Simulation summary

Compound, Symmetry, observed, Theory, Computed band gap [eV]
TaNbAu, P21/m, -, r2SCAN meta-GGA, 0.00
Au4Hf3Ge2, P-62m, -, r2SCAN meta-GGA, 0.00
Ga5PtIrLa, Imm2, -, r2SCAN meta-GGA, 0.00
Al3YSrO7, Cmm2, -, r2SCAN meta-GGA, 4.96
Ti4ZrSr5O15, P4/mmm, "SrTi0.8Zr0.2O3 (alloy, Pm-3m): band gap 3.19 eV (nanostructure, UV-visible absorption onset)", HSE06 hybrid DFT, 3.31
NaKTeBr6, P312, -, HSE06 hybrid DFT, 3.19
WNa3KO5, C2/m, -, HSE06 hybrid DFT, 5.37
IrLaO5, P-1, -, HSE06 hybrid DFT, 1.07
CaSrGe2, Pmc21, -, r2SCAN meta-GGA, 0.00
Sn3SrCs4Br12, Im-3m, -, HSE06 hybrid DFT, 2.01
CrVTi, Amm2, -, r2SCAN meta-GGA, 0.00
PtLi2H4, I4/mmm, -, HSE06 hybrid DFT, 2.97